We ran r²SCAN+rVV10 on trigonal SrCd₂Cl₆ (P3̄1m, trigonal) and found that its cell volume per atom is 27.0 Å^3/atom.
When diaspore-type GaO(OH) is calculated with r2SCAN meta-GGA, the cell volume per atom is 8.8 Å^3/atom. As measured, it has a volume of 8.22 Å³/atom (293 K, diffraction).
When K3ICl4 (P-3m1) is calculated with DFT (PBE), the cell volume per atom is 36.8 Å^3/atom.
When tetragonal PdP₄S₄ (P4₂/n, tetragonal) is calculated with r²SCAN+rVV10, the cell volume per atom is 20.3 Å^3/atom.
We ran r2SCAN meta-GGA on tetragonal LiYO₂ and found that its cell volume per atom is 12.8 Å^3/atom. Experiment gives LiYO2 (P21/c) a volume of 12.87 Å³/atom (diffraction).
When hexagonal KAu₅ (P6/mmm, hexagonal) is calculated with r²SCAN+rVV10, the cell volume per atom is 21.0 Å^3/atom. As measured, KAu5 (P6/mmm) has a volume of 20.75 Å³/atom (diffraction).
When Rb4(N3)3I (Im-3) is calculated with r²SCAN+rVV10, the cell volume per atom is 21.2 Å^3/atom.
We ran r²SCAN+U on triclinic Li₃FeMoO₅ (P1̄, triclinic) and found that its cell volume per atom is 9.3 Å^3/atom.
We ran r²SCAN+rVV10 on orthorhombic PbSn₂Se₃ (Cmc2₁, orthorhombic) and found that its cell volume per atom is 27.6 Å^3/atom.
When tetragonal Mn₂Ir₄P (I4/mmm, tetragonal) is calculated with r2SCAN meta-GGA, the cell volume per atom is 14.0 Å^3/atom.
We ran DFT (PBEsol) on tetragonal Sc₂Mg (I4/mmm, tetragonal) and found that its cell volume per atom is 23.3 Å^3/atom.
We ran r2SCAN meta-GGA on orthorhombic Ni₇Ga₅ (Immm, orthorhombic) and found that its cell volume per atom is 11.7 Å^3/atom.